First-principles data

Within PET-OMat-S (machine-learned potential), Cs$_{3}$GaAs$_{2}$ (C2/c) is found to have a volume of 47.2 Å3/atom. In the lab, Cs3GaAs2 (P21/c) shows a volume of 40.30 Å³/atom (diffraction).
Within DFT (r2SCAN), the (100) surface of CuZrP$_{2}$ (P4/nmm) (d$_{slab}$ = 3.6 Å) is found to have a workfunction of 4.46 eV.
A neutral Ca interstitial in SrCaO2 (P4/mmm) (32-atom cell, from the pure elements) was studied in MACE-MPA-0+D3(BJ) (machine-learned potential), where its energy of formation equals 3.77 eV.
TaVPt$_{2}$ (C2/m) was studied in DFT (r2SCAN), where its ΔH$_{f}$ equals -0.64 eV per atom.
The (110) surface of Mg$_{5}$Zn (P4/mmm) (d$_{slab}$ = 6.7 Å) was studied in rev-vdW-DF2, where its N(E) within ~0.2 eV of E$_{F}$ equals 0.441 states/eV per atom.
Co substituting for Ni in Zr5NiSb3 (P63/mcm) (16.7% Co) was studied in DFT (r2SCAN), where its a equals 8.616 Å, its lattice parameter c equals 5.782 Å, its mean distance between the dopant and its 8 nearest neighbours equals 2.664 Å and its ΔV/V (per-atom volumes) equals -0.011 %.
Within MACE-MPA-0 (machine-learned potential), a Ge$_{Si}$ center in Sc$_{6}$SiS$_{5}$ (C2/m) (1 of 4 replaced) is found to have a ΔE$_{sub}$ of -0.21 eV.
Within PET-OMat-S (machine-learned potential), the (11$\bar{2}$0) surface of Ru$_{2}$CoNi$_{3}$ (P3m1) (d$_{slab}$ = 7.8 Å) is found to have a γ$_{surf}$ of 2.43 J/m2.
rock-salt InP (Fm$\bar{3}$m) was studied in DFT (r2SCAN) (remark: doubtful), where its N(E) within ~0.4 eV of E$_{F}$ equals 0.378 states/eV per atom.
Within hybrid DFT (HSE06), the (10-10) surface of La6GaSn2 (P-62m) (21.2 Å film) is found to have a workfunction of 2.56 eV.
The (110) surface of V4Co5 (I4/mmm) (10.7 Å film) was studied in DFT-PBEsol, where its γ$_{surf}$ equals 3.19 J/m2.
Within DFT-PBEsol, tetragonal MoO$_{2}$ is found to have a ΔH$_{f}$ of -1.79 eV per atom. As measured, it has a formation enthalpy of -130 kcal/mol (tetragonal, TiO2 type, 298 K).